Calculated properties

Crystal  Symmetry  System  Theory  Remark  Result  measured
Y2ON  I41/amd  -  r2SCAN+rVV10  -  cell volume per atom 14.1 Å3/atom  -
GeO2 (germanium dioxide)  P2/m  -  DFT (r2SCAN)  -  shear modulus μ 122 GPa; E-modulus 306 GPa  GeO2 (amorphous, vitreous): shear modulus 18.1 GPa (298 K), Young's modulus 45 GPa (77 K)
Ti6O  P-31c  -  DFT (r2SCAN)  -  net spin moment 0.00 μB per atom  -
NaLiNdCuOSeS  Pmmn  -  r2SCAN+rVV10  4f levels left out  calculated Eg^dir 1.92 eV  -
TaSiTe  P4/nmm  -  r2SCAN+rVV10  -  cell volume per atom 21.0 Å3/atom  -
Tl2Ag5O6  P-31m  neutral vacant O site (Va_O)  r2SCAN with the RPA's correction  -  formation energy of a neutral O vacancy including the random phase approximation correction 0.59 eV  -
Be2SeS  P6_3mc  -  hybrid DFT (HSE06)  -  calculated Eg^dir 5.27 eV; mass per unit volume 3.42 g/cm³; energy above the convex hull of competing phases 23 meV atom⁻¹  -
GaAlGeO5(102) surface  P2_1/c  -  DFT (r2SCAN)  -  γ_surf 1.07 J m⁻²  -
TaO2F (tantalum dioxyfluoride)  R32  -  DFT (r2SCAN)  -  calculated bandgap 3.78 eV  TaO2F (perovskite-type with empty A site, Pm-3m): band gap 4.1 eV (powder, diffuse reflectance)
BeIn2O4  Pnma  -  DFT (r2SCAN)  -  cell volume per atom 11.8 Å3/atom  -
Li3FeAl2O6  C2/m  -  r2SCAN+U  -  net spin moment 0.00 μB per atom  -
Mo2SiO8  C222_1  -  hybrid DFT (HSE06)  -  calculated Eg^dir 2.46 eV; calculated band gap in the presence of spin-orbit coupling 2.35 eV  -
Nb3CuC2S2  P3m1  (0001) surface  DFT (r2SCAN)  -  γ_surf 1.18 J m⁻²  -
ZnGaBr3  P21/c  -  DFT (r2SCAN)  -  net spin moment 0.00 μB per atom  -
Sr3NTe  Pm-3m  (210) surface  DFT (r2SCAN)  -  γ_surf 0.24 J m⁻²  -
FeV3N4  P63/mmc  (11-20) surface  DFT (r2SCAN)  -  vacuum work function 4.17 eV  -
CsLi4Mg2V3Si12O36  C2  -  hybrid DFT (HSE06)  -  calculated bandgap 4.61 eV  -
BiAl(AsO3)(BO3)  P1  -  DFT (r2SCAN)  -  calculated bandgap 3.94 eV  -
Ba16O15(O2)  I4/mmm  spin-unpolarized  DFT (r2SCAN)  -  E_f -2.69 eV/atom  -
HgZn17PdTe18  Pmn2_1  -  DFT (r2SCAN)  -  shear modulus μ 23 GPa; E-modulus 60 GPa  -
CoNi2OsRh2Pt3  I4mm  (001) surface, slab: large  DFT (r2SCAN)  -  r²SCAN adsorption energy of N -0.28 eV; r²SCAN adsorption energy of O 0.31 eV; E_ads(N) − E_ads(O) (r2SCAN) -0.59 eV  -
CuPtO3  P-1  -  r2SCAN+U  -  shear modulus μ 59 GPa; E-modulus 158 GPa  -
Fe4BeGeB2(001) surface  I4/mcm  slab: large  DFT (r2SCAN)  -  r2SCAN-calculated adsorption energy E_ads for COOH -1.38 eV; r2SCAN-calculated adsorption energy E_ads for HCOO -1.61 eV; r2SCAN adsorption energy difference (COOH minus HCOO) 0.23 eV  -
Pd5Se4  P2_1/c  neutral vacant Se site (Va_Se)  DFT (r2SCAN)  -  total magnetic moment change ΔM upon vacancy formation 0.00 Bohr magnetons  -